DFT results

formula  symmetry  system  experiment  method  remark  result
ordered ScGa0.5Al0.5O3  #187  -  -  DFT-r2SCAN  doubtful: it includes the strain energy of another functional's geometry  formation energy -3.29 eV per atom
Mn4ZnAlO8  F-43m  -  -  PBE+U  -  largest spin moment on one atom 4.230 μB
TiMoN2  #194  -  -  SevenNet-l3i5 (machine-learned potential)  -  volume 10.1 Å³ per atom
ordered Hf0.5Zr0.5SnS4  #12  -  -  HSE03  -  calculated band gap 0.98 eV
tin(IV) nitride (Sn3N4)  #220  -  Sn3N4 (γ, spinel, Fd-3m): Vickers hardness = 11 GPa  DFT-PBEsol  -  Poisson's ratio (Hill average) 0.277; Vickers hardness (empirical estimate) 6.052 GPa
rock-salt PbSe  Fm-3m  -  smallest direct gap = 0.29 eV (rocksalt, 300 K)  GW (G₀W₀@PBEsol)  -  calculated smallest direct gap 0.718 eV
zinc aluminate spinel  #227  +2.4% (001) biaxial strain  unstrained ZnAl2O4 (Fd-3m): volume = 9.44 Å³/atom (diffraction)  DFT-PBEsol  -  volume 9.7 Å³ per atom
M'-yttrium tantalate  -  -  -  SevenNet-l3i5+D3(BJ) (machine-learned potential)  -  energy relative to the P-4m2 structure -226.5 meV/atom
CaBe2Ge2-type SrPt2As2  -  +0.75% uniaxial deformation along [100]  -  PET-MAD-S 1.6 (machine-learned potential)  -  volume 20.1 Å³ per atom
CdNaO2  #123  -  -  DFT-PBE  -  formation energy -0.88 eV per atom
VZn2Ge  P4/mmm  -  -  DFT-PBEsol  -  volume 13.8 Å³ per atom
disodium tungstate (Na2WO4)  #227  -  -  r2SCAN0  -  calculated band gap 7.88 eV